First-principles data

With DFT-PBEsol, we obtain for a (11-20) slab of Bi<sub>2</sub>SrO<sub>6</sub> in P-31m (11.1 Å thick) an ionisation energy of 6.97 eV.
With DFT-PBE, we obtain for VTaH in Fdd2 a mean atomic volume of 11.4 Å3/atom.
Calculations on Sn<sub>5</sub>Si<sub>3</sub> in P-43m with hybrid DFT (HSE06) yield a calculated VBM–CBM gap of 0.40 eV.
Calculations on a (11-20) slab of ZnCd<sub>3</sub>MgTe<sub>5</sub> in R3m (4.5 Å thick) with LAK yield an ionisation energy of 5.62 eV.
Calculations on Ta on the Ti site in C54 TiGe<sub>2</sub> in Fddd (25% Ta doping) with DFT (r2SCAN) yield an electronic DOS in a window of about ±0.4 eV centered on the Fermi energy of 0.307 states/eV per atom.
Calculations on a (11-20) slab of ZnCdS<sub>2</sub> in R3m (8.0 Å thick) with Stillinger-Weber (force field) yield a surface energy γ of 1.01 J/m^2.
Calculations on Ga2In2AsSb3 in Cm with PBE0 (remark: doubtful: the run may have ended in a false, metastable or unconverged electronic or spin state) yield a calculated VBM–CBM gap of 0.46 eV.
Calculations on CoWSi in Pnma with DFT-PBEsol yield a formation enthalpy of -0.45 eV atom⁻¹.
With DFT-PBEsol, we obtain for a (001) slab of B1 ZrN (11.4 Å thick) a calculated VBM–CBM gap of 0.00 eV. In the lab, bulk ZrN (Fm-3m) shows a band gap of 0 eV (a metal, no gap).
With PET-OMat-S+D3(BJ) (machine-learned potential), we obtain for a (100) slab of HgCdTe<sub>2</sub> in Pmn2<sub>1</sub> (4.6 Å thick) a surface energy γ of 0.26 J/m^2.
With DFT (r2SCAN), we obtain for a (110) slab of NbLuO<sub>4</sub> in I4<sub>1</sub>/amd (7.6 Å thick) an electron affinity χ of 3.63 eV.
With DFT (r2SCAN), we obtain for Ni on the Co site in Co<sub>3</sub>IrSi<sub>4</sub> in R3 (8.33% Ni doping) an a-axis length of 6.344 Å, a c lattice constant of 7.795 Å, a mean dopant–neighbour distance over the 13 closest atoms of 2.573 Å and a ΔV/V (per-atom volumes) of 0.221 %.
Calculations on NbZr<sub>2</sub>TiO<sub>8</sub> in Pmmm with revPBE (remark: doubtful: it includes the strain energy of another functional's geometry) yield a formation enthalpy of -2.88 eV atom⁻¹.
Calculations on Nb<sub>2</sub>BiTaLi<sub>4</sub>O<sub>12</sub> in C2 with DFT-PBEsol yield a crystallographic density D<sub>x</sub> of 5.266 g/cm^3, an average nearest-neighbor distance of 1.986 Å, an a-axis length of 5.111 Å, a lattice parameter b of 9.803 Å, a c lattice constant of 10.22 Å and a conventional unit-cell parameter β of 101.6 °.
With DFT-PBEsol, we obtain for a (100) slab of TiZrO<sub>4</sub> in C2 (9.7 Å thick) a surface energy γ of 0.97 J/m^2.
With DFT (LDA), we obtain for a 2D slab of BN in P-6m2 (2 layers thick) a calculated VBM–CBM gap of 4.33 eV. In experiments on BN (P-6m2), the optical gap is 5.83 eV (film, 1 layer, UV-vis absorption).